DFT results

Compound, Space group, Case, Theory, Remark, Result, lab value
YGaSe2, R-3m, -, DFT (r2SCAN), -, hole mass (harmonic mean over directions) 0.213 m_e, -
Be4Te3Se, Amm2, "+3% biaxial strain in the (010) plane, other dimensions held", AM05, without LO-TO splitting, top optical phonon 493 cm-1, -
BaMgAl, I4/mmm, +2% uniaxial strain along [110], TM, -, volume 31 Å³/atom, -
CsK3Ag2As2, Pm, -, HLE16, doubtful, hole mass (harmonic mean over directions) 5.207 m_e, -
Ni2CuAl3, Cmmm, -, EAM (force field), -, lowest optical phonon at the zone centre (negative if imaginary) -26.50 cm⁻¹, -
Ba7CaCd2, P1, -, MACE-MPA-0 (machine-learned potential), -, transverse speed of sound in a polycrystal 1.413 km/s; elastic Debye temperature 125.4 K, -
TeBr3, Cm, at 1 GPa, DFT-LDA, -, volume 29 Å³/atom, -
Y2Sc2Ge2N, I4/mmm, -, HISS, -, density of states within about 0.2 eV of the Fermi level 0.519 states/eV per atom, -
MgGaAlO4, Imma, -, DFT (PBEsol), -, lowest optical phonon at the zone centre (negative if imaginary) 152.9 cm⁻¹, -
GeSi2, Imma, uniaxially strained by +0.5% along [010], GFN1-xTB (tight binding), -, theoretical band gap 0.3 eV, -
ZrTiPt2Si2, P-4m2, -, DFT (r2SCAN), -, energy of formation -1.1 eV/atom, -
RuO2, P42/mnm, -, DFT (r2SCAN), -, "density of states within about 0.4 eV of the Fermi level 0.603 states/eV per atom; Drude plasma energy (mean over directions) 3.448 eV; Drude plasma energy (in the basal plane) 3.500 eV; Drude plasma energy (along c) 3.340 eV; resistivity times mean free path, ρλ (mean over directions) 13.99 10⁻¹⁶ Ω m²; resistivity times mean free path, ρλ (in the basal plane) 13.63 10⁻¹⁶ Ω m²", "plasma energy = 5.22 eV (Drude term of Drude-Lorentz fit, bulk), plasma energy = 3.16 eV (in the basal plane, for light polarised along a, at 10 K and at room temperature, from optical reflectivity, on a single crystal)"